As measured, undoped TeO2 (α, P41212) has an optical gap of 3.75 eV.
Task: estimate the r²SCAN result for the Pd_Te defect in paratellurite (tellurium dioxide) (1 out of 8).
Answer: calculated width of the largest electronic gap close to E_F 1.816 eV and calculated HOMO-LUMO gap 0.827 eV

Q: What does LDA give for the Na_Mg defect in orthorhombic Mg2InSbN4 [Pmn21] (1 out of 16)?
A: The calculated width of the largest electronic gap close to E_F is 0.987 eV and the calculated HOMO-LUMO gap is 0.000 eV.

In experiments on Y3GaS6 (Cmc21), the band gap is 2.88 eV (powder, optical absorption edge).
Q: What does DD-RSH-CAM give for orthorhombic Y3GaS6 [Cmc21]?
A: The calculated width of the largest electronic gap close to E_F is 3.509 eV and the calculated HOMO-LUMO gap is 3.509 eV.

Task: estimate the HSE06 result for orthorhombic TiI2O7 [Cmc21].
Answer: calculated width of the largest electronic gap close to E_F 3.945 eV and calculated HOMO-LUMO gap 3.945 eV

Task: estimate the HSE06 result for Se substituting for As in Al4PAsSb2 [Pmm2] (1 in 4).
Answer: calculated width of the largest electronic gap close to E_F 1.143 eV and calculated HOMO-LUMO gap 0.000 eV

Task: estimate the LDA result for the Sb_Se defect in tetragonal KNa4CuO2Se [P4/mmm] (1 out of 4).
Answer: calculated width of the largest electronic gap close to E_F 0.969 eV and calculated HOMO-LUMO gap 0.000 eV

As measured, La2SiO5 (P21/c) has an optical gap of 4.94 eV (undoped, indirect Tauc plot, diffuse reflectance).
Q: What does HSE06 give for the Br_O defect (site 4 of 5) in X1-lanthanum oxyorthosilicate (1 out of 40)?
A: The calculated width of the largest electronic gap close to E_F is 5.049 eV, the calculated HOMO-LUMO gap is 1.059 eV, the net spin magnetic moment per cell is 1 Bohr magnetons and the maximum site-projected spin moment is 0.187 Bohr magnetons.

As measured, undoped LuVO4 (I41/amd) has a band gap of 3.8 eV (single crystal).
Q: What does HSE06 give for the P_O defect in zircon-type lutetium orthovanadate (1 out of 24)?
A: The calculated width of the largest electronic gap close to E_F is 1.474 eV, the calculated HOMO-LUMO gap is 1.474 eV, the net spin magnetic moment per cell is 1 Bohr magnetons and the maximum site-projected spin moment is 0.369 Bohr magnetons.

Task: estimate the HISS result for the Si_As defect (site 2 of 2) in a sheet of arsenic trioxide (1 out of 8).
Answer: calculated width of the largest electronic gap close to E_F 3.692 eV, calculated HOMO-LUMO gap 3.692 eV, net spin magnetic moment per cell 1 Bohr magnetons and maximum site-projected spin moment 0.141 Bohr magnetons

Q: What does HSE06 give for Pb4Cd2Se5Te [P-3m1]?
A: The calculated width of the largest electronic gap close to E_F is 0.786 eV and the calculated HOMO-LUMO gap is 0.786 eV.

Task: estimate the HSE06 result for a neutral Au-on-Cs antisite in Cs2AuBi [Cmcm] (32-atom cell).
Answer: calculated width of the largest electronic gap close to E_F 1.099 eV and calculated HOMO-LUMO gap 1.099 eV

Task: estimate the HSE12s result for Au substituting for Pb (site 3 of 3) in Pb3Hf2SnO9 [P3m1] (1 in 9) (remark: doubtful).
Answer: calculated width of the largest electronic gap close to E_F 2.372 eV

Task: estimate the HSE06 result for a neutral Ir-on-Na antisite in NaCaIrH6 [F-43m] (72-atom cell).
Answer: calculated width of the largest electronic gap close to E_F 2.293 eV, calculated HOMO-LUMO gap 2.293 eV, net spin magnetic moment per cell 2 Bohr magnetons and maximum site-projected spin moment 0.851 Bohr magnetons

Q: What does r²SCAN0 give for the neutral Va_Pb defect in trigonal CsPbIrH6 [P3m1] (calculated in a cell of 72 atoms)?
A: The calculated width of the largest electronic gap close to E_F is 1.691 eV.

In the lab, HgS (F-43m) shows an optical gap of 0.54 eV (film, absorption edge from transmission and reflection).
Task: estimate the HISS result for beta-mercury sulfide.
Answer: calculated width of the largest electronic gap close to E_F 0.810 eV and calculated HOMO-LUMO gap 0.810 eV

When undoped AlSb (F-43m) is measured, the band gap is 1.6 eV.
Q: What does HSE06+SOC give for the W_Al defect in aluminum antimonide (1 out of 27) (remark: doubtful)?
A: The calculated width of the largest electronic gap close to E_F is 0.742 eV and the calculated HOMO-LUMO gap is 0.742 eV.

Task: estimate the PBEsol result for monoclinic Mg11ScB4N12 [Cm] (dopants on mutually distant sites).
Answer: calculated width of the largest electronic gap close to E_F 0.871 eV and calculated HOMO-LUMO gap 0.871 eV

In experiments on undoped ZrO2 (P21/c), the band gap is 5.5 eV.
Q: What does r²SCAN-L give for the Ru_Zr defect in monoclinic zirconia [P21/c] (1 out of 8) (remark: doubtful)?
A: The calculated width of the largest electronic gap close to E_F is 1.023 eV.

Q: What does LDA give for In2Si2O7 [Fd-3m]?
A: The calculated width of the largest electronic gap close to E_F is 1.960 eV and the calculated HOMO-LUMO gap is 1.960 eV.

Q: What does HSEsol give for the Pb_Ge defect in monoclinic Ag2CdGeSe3Te [Cm] (1 out of 4)?
A: The calculated width of the largest electronic gap close to E_F is 0.449 eV and the calculated HOMO-LUMO gap is 0.449 eV.

Q: What does HSE06 give for the neutral Al_As defect (site 1 of 5) in triclinic Ga5Al2As5Sb2 [P1] (calculated in a cell of 28 atoms)?
A: The calculated width of the largest electronic gap close to E_F is 0.797 eV and the calculated HOMO-LUMO gap is 0.000 eV.

Task: estimate the HSE06 result for Rb4Sr8Bi4O19F [Fmmm].
Answer: calculated width of the largest electronic gap close to E_F 2.259 eV and calculated HOMO-LUMO gap 0.000 eV

Task: estimate the HSE06 result for the Ge_Fe defect in monoclinic LiFeSi2O6 [C2/c] (1 out of 4) (remark: not the ground state).
Answer: calculated width of the largest electronic gap close to E_F 1.677 eV, calculated HOMO-LUMO gap 1.326 eV, net spin magnetic moment per cell 14 Bohr magnetons and maximum site-projected spin moment 4.119 Bohr magnetons

Task: estimate the MGGAC result for monoclinic Ga3AlBAs5 [Cm].
Answer: calculated width of the largest electronic gap close to E_F 1.444 eV and calculated HOMO-LUMO gap 1.444 eV

Q: What does HSE06 give for Sn substituting for Al (site 1 of 3) in In5Al3As8 [R3m] (1 in 9)?
A: The calculated width of the largest electronic gap close to E_F is 0.531 eV and the calculated HOMO-LUMO gap is 0.000 eV.

Q: What does HSE06 give for monoclinic HgZn2SeTe2 [Cm]?
A: The calculated width of the largest electronic gap close to E_F is 0.764 eV and the calculated HOMO-LUMO gap is 0.764 eV.

Task: estimate the PBEsol+D3 result for the Au_Hg defect (site 1 of 2) in orthorhombic AgHgSBr [Pmma] (with 25% gold).
Answer: calculated width of the largest electronic gap close to E_F 1.100 eV and calculated HOMO-LUMO gap 0.000 eV

Task: estimate the HSE06 result for B substituting for Al (site 1 of 2) in In3AlN4 [Pm] (1 in 4).
Answer: calculated width of the largest electronic gap close to E_F 1.275 eV and calculated HOMO-LUMO gap 1.275 eV

Task: estimate the HSE06 result for the In_Ge defect in trigonal Sr3Ga3Ge2TaO14 [P321] (1 out of 4).
Answer: calculated width of the largest electronic gap close to E_F 4.291 eV, calculated HOMO-LUMO gap 0.527 eV, net spin magnetic moment per cell 1 Bohr magnetons and maximum site-projected spin moment 0.596 Bohr magnetons

Q: What does HSE06 give for the Bi_Te defect in stannite Cu2HgSiTe4 (1 out of 16)?
A: The calculated width of the largest electronic gap close to E_F is 0.356 eV and the calculated HOMO-LUMO gap is 0.000 eV.

Task: estimate the r²SCAN result for the neutral Cu_i defect in orthorhombic Zn7Se6Te [Imm2] (calculated in a cell of 28 atoms).
Answer: calculated width of the largest electronic gap close to E_F 1.154 eV and calculated HOMO-LUMO gap 0.000 eV

Task: estimate the HSE06 result for the neutral Va_Pb defect (next to 3 S, 2 Se and 1 Te) in monoclinic Pb8S5SeTe2 [P2/m] (calculated in a cell of 32 atoms).
Answer: calculated width of the largest electronic gap close to E_F 0.986 eV and calculated HOMO-LUMO gap 0.000 eV